Calculated properties

| formula | symmetry | case | method | remark | result | expt. |
|---|---|---|---|---|---|---|
| Ba2Tl2O5 | Ima2, #46 | -1.2% biaxial strain in the (001) plane | r2SCAN | - | a-axis length 17.00 Å; cell length b 6.208 Å; unit-cell parameter c 6.151 Å; density ρ 7.812 g cm⁻³; average nearest-neighbor distance 2.263 Å; shortest Ba–neighbor distance in the first coordination shell 2.637 Å | - |
| CB4Cl6O | R3m, #160 | at 3 GPa | r²SCAN+D3(BJ) | - | a-axis length 10.32 Å; unit-cell parameter c 7.053 Å; density ρ 2.174 g cm⁻³; average nearest-neighbor distance 1.605 Å; shortest C–neighbor distance in the first coordination shell 1.126 Å; largest C–ligand distance in the first coordination shell 1.126 Å | CB4Cl6O (R3m) at ambient pressure: a = 11.15, c = 7.586 Å (292 K, diffraction) |
| IrNi5 | Cmmm | - | r2SCAN | - | a-axis length 3.575 Å; cell length b 10.65 Å; unit-cell parameter c 3.554 Å; density ρ 11.92 g cm⁻³; average nearest-neighbor distance 2.486 Å; shortest Ni–neighbor distance in the first coordination shell 2.463 Å | - |
| AgCuGa2Te3S | Cm, #8 | +3% biaxial strain in the (001) plane | r2SCAN | - | a-axis length 8.705 Å; cell length b 8.522 Å; unit-cell parameter c 7.228 Å; density ρ 5.574 g cm⁻³; average nearest-neighbor distance 2.451 Å; shortest Cu–neighbor distance in the first coordination shell 2.278 Å | - |
| Zr3AgZn2 | P4/mmm, #123 | +0.8% biaxial strain in the (001) plane | r2SCAN | - | a-axis length 3.310 Å; unit-cell parameter c 10.40 Å; density ρ 7.465 g cm⁻³; average nearest-neighbor distance 2.890 Å; shortest Ag–neighbor distance in the first coordination shell 2.986 Å; largest Ag–ligand distance in the first coordination shell 3.510 Å | - |
| ordered Ga0.5Al0.5As0.25Sb0.75 | P3m1, #156 | -2% biaxial strain in the (11-20) plane | r2SCAN | - | a-axis length 4.212 Å; unit-cell parameter c 13.79 Å; density ρ 4.885 g cm⁻³; average nearest-neighbor distance 2.557 Å; shortest Al–neighbor distance in the first coordination shell 2.607 Å; largest Al–ligand distance in the first coordination shell 2.639 Å | - |
| SiSTe | R-3m, #166 | -1.5% biaxial strain in the (0001) plane | r²SCAN+D3(BJ) | - | a-axis length 3.461 Å; unit-cell parameter c 38.15 Å; density ρ 4.728 g cm⁻³; average nearest-neighbor distance 2.455 Å; shortest Si–neighbor distance in the first coordination shell 2.355 Å; largest Si–ligand distance in the first coordination shell 2.355 Å | - |
| MgCd3Zn2Se6 | P3m1, #156 | +2.4% biaxial strain in the (11-20) plane | HSE06 | - | a-axis length 4.266 Å; unit-cell parameter c 21.27 Å; density ρ 4.899 g cm⁻³; average nearest-neighbor distance 2.583 Å; shortest Se–neighbor distance in the first coordination shell 2.501 Å; largest Se–ligand distance in the first coordination shell 2.695 Å | - |
| solid hydrogen peroxide (HO) | - | - | HSE06+D3 | doubtful: two programs disagree under rVV10 | a-axis length 4.028 Å | a = 4.06, c = 8 Å (tetragonal) |
| YNi2Ga | R-3m | - | r2SCAN | - | a-axis length 4.107 Å; unit-cell parameter c 13.59 Å; density ρ 6.925 g cm⁻³; average nearest-neighbor distance 2.489 Å | - |
| YScNi2Al4 | Amm2 | - | r2SCAN | - | a-axis length 6.748 Å; cell length b 4.024 Å; unit-cell parameter c 9.853 Å; density ρ 4.458 g cm⁻³; average nearest-neighbor distance 2.503 Å | - |
| PtS | P4_2/m, #84 | - | HSE06 | - | a-axis length 6.431 Å; unit-cell parameter c 6.597 Å; density ρ 11.06 g cm⁻³; average nearest-neighbor distance 2.319 Å; shortest S–neighbor distance in the first coordination shell 2.307 Å; largest S–ligand distance in the first coordination shell 2.346 Å | PtS (cooperite, P42/mmc): density = 10.254 g/cm³ (298 K, X-ray diffraction) |
| In2TeS4 | C2/m, #12 | -1.5% biaxial strain in the (001) plane | HSE06+D3 | - | a-axis length 12.39 Å; cell length b 3.827 Å; unit-cell parameter c 9.598 Å; density ρ 4.280 g cm⁻³; average nearest-neighbor distance 2.466 Å; shortest S–neighbor distance in the first coordination shell 2.394 Å | - |
| ordered Ba0.5Sr0.5In0.25Ga0.75Al | I4mm, #107 | - | PBEsol | - | a-axis length 6.337 Å; unit-cell parameter c 15.81 Å; density ρ 4.613 g cm⁻³; average nearest-neighbor distance 2.925 Å | - |
| CuC4N2H4Cl2 | C2/m | - | r²SCAN+D3(BJ) | - | a-axis length 11.86 Å; cell length b 6.786 Å; unit-cell parameter c 3.673 Å; density ρ 2.428 g cm⁻³; average nearest-neighbor distance 1.376 Å; angle between the a and c axes of the conventional cell 96.77 ° | a = 11.971, b = 6.849, c = 3.701 Å (single crystal, single-crystal X-ray diffraction, on the paper's own axes) |
| ordered SrS0.5Se0.5 | P4/mmm, #123 | -2.25% biaxial strain in the (110) plane | r2SCAN | - | a-axis length 4.327 Å; unit-cell parameter c 6.028 Å; density ρ 4.215 g cm⁻³; average nearest-neighbor distance 3.014 Å; shortest S–neighbor distance in the first coordination shell 3.014 Å; largest S–ligand distance in the first coordination shell 3.105 Å | - |